Calculated properties

2H-silver indium oxide [No. 194] by evGW0@PBEsol => calculated direct band gap 2.375 eV; vs experiment: AgInO2 (3-layer polytype, R-3m): smallest direct gap 3.0 eV (powder, diffuse reflectance)
In2Ga2AsP2Sb [No. 3], at a pressure of 1.5 GPa by PBEsol+D3 (remark: doubtful: the gap is so narrow that the bands may be crossed or inverted) => calculated direct band gap 0.120 eV
BeGa2SiN4 [No. 121] by HSE06 => calculated direct band gap 4.861 eV
In6P5Sb [No. 21] by r²SCAN => calculated direct band gap 0.640 eV; vs experiment: In6P5Sb (alloy, F-43m): band gap 1.03 eV (film, 10 K, fit to optical absorption spectrum)
Ba2Sr2P2O [No. 139] by WC => calculated direct band gap 0.548 eV
Ge2Bi2STe4 [No. 160] by LDA => calculated direct band gap 0.701 eV
RbScGeCl6 [No. 149], -0.75% (10-10) biaxial strain by GW (G₀W₀@PBE) => calculated direct band gap 5.790 eV
GeBi4Te7 [No. 164], sheared by +1.5% between the [1-100] and [0001] axes by LDA => calculated direct band gap 0.463 eV; vs experiment: unstrained GeBi4Te7 (P-3m1): band gap 0.21 eV (powder, temperature dependence of resistivity in the intrinsic region)